Calculated properties

DFT-PBEsol run on Gd2Ge2O7 (C2/m) finished: a = 7.074 Å, cell length b = 9.222 Å, cell length c = 4.971 Å, mass density = 5.985 g/cm³, ⟨d_NN⟩ = 1.850 Å, conventional unit-cell parameter β = 101.9 degrees; vs experiment: Gd2Ge2O7 (phase not stated): density 6.7 g/cm³
PBEsol+D3(BJ) run on (010)-oriented monoclinic Bi1 In1 Sn3 surface (No. 11), 6.0 Å slab finished: electronic DOS in a window of about ±0.2 eV centered on the Fermi energy = 0.450 states/eV per atom
DFT-PBEsol run on hexagonal As1 Cu1 Mg1 (No. 186) finished: volume per atom = 16 Å^3/atom; vs experiment: As1 Cu1 Mg1 (P4/nmm): volume 16.31 Å³/atom (diffraction)
DFT-r2SCAN run on YVN2 (P63/mmc), (11-20) surface, 4.6 Å film finished: vacuum work function = 3.0 eV
DFT-r2SCAN run on Zr5Se4 (I4/m), (110) surface, 14.6 Å film finished: vacuum work function = 3.4 eV
rev-vdW-DF2 run on orthorhombic Mo2 Re1 Te8 V1 (No. 44) finished: average electron effective mass = 0.86 m_0
r²SCAN+rVV10 run on Bi2InSb3Te9 (P3m1), neutral F interstitial, 45-atom cell (remark: doubtful: the moment doesn't fit the electron count, so bands are partly filled on this k-mesh) finished: total spin moment m_s of the cell = 0.515 Bohr magnetons, highest spin magnetic moment among all atomic sites = 0.104 Bohr magnetons
vdW-DF3-opt1 run on tetragonal Al1 Ba1 Cu1 Si2 (No. 119) finished: electronic DOS in a window of about ±0.2 eV centered on the Fermi energy = 0.245 states/eV per atom
HSEsol run on Sc2Pt5Zn (Pbam), (100) surface, 11.1 Å film finished: vacuum work function = 4.1 eV
DFT-PBEsol run on tetragonal dizirconium silicide (No. 140), substitutional Mo impurity at the Si site, site fraction 1/8 finished: electronic DOS in a window of about ±0.4 eV centered on the Fermi energy = 0.760 states/eV per atom
vdW-DF run on tetragonal Al3 Cr1 (No. 139), substitutional W impurity at the Cr site, site fraction 1/8 finished: electronic DOS in a window of about ±0.4 eV centered on the Fermi energy = 0.392 states/eV per atom, spin polarisation in the vicinity of the Fermi level = -6.22 %, total spin moment m_s of the cell = 0.942 Bohr magnetons, highest spin magnetic moment among all atomic sites = 2.342 Bohr magnetons
DFT-r2SCAN run on FePt3 (P4/mmm), Pd substituting for Pt (site 1 of 2), 1 in 24 finished: substitutional energy = 0.2 eV